BaTa2O6 [Pbam] was studied in DFT (PBE), where its ΔEf equals -3.08 eV per atom.
Within DFT-LDA, a two-dimensional structure of Mo2S3Se [#8] (4L) is found to have a calculated minimum direct band gap of 0.611 eV.
Within PET-OMat-S (machine-learned potential), CoCu [#59] is found to have a ΔEf of 0.11 eV per atom.
The (100) surface of KCdSb [P4/nmm] (9.6 Å film) was studied in r2SCAN meta-GGA, where its calculated band gap equals 0.79 eV.
Cu3Se2 [#113] was studied in PET-OMat-S (machine-learned potential), where its cell volume per atom equals 17.7 A^3/atom. In the lab, Cu3Se2 (P-421m) shows a volume of 17.56 Å³/atom (diffraction).
Within r2SCAN meta-GGA, a neutral Pt vacancy in Janus PtSSe [P3m1] (27-atom cell) (remark: doubtful) is found to have a DOS within ~0.4 eV of EF of 0.227 states/eV per atom.
Within HSE06 hybrid DFT, the (110) surface plane of rocksalt BaS [#225] (20.2 Å thin film) is found to have an ionization potential (IP) of 4.41 eV. Experimentally, BaS (cubic, Fm-3m) has an ionisation energy of 4.9 eV (298 K, photoelectric threshold).
Within HSE06@PBE, Ba2SrSn3O9 [#164] is found to have a calculated widest gap in the density of states around EF of 2.225 eV and a calculated energy gap between occupied and unoccupied states of 2.225 eV.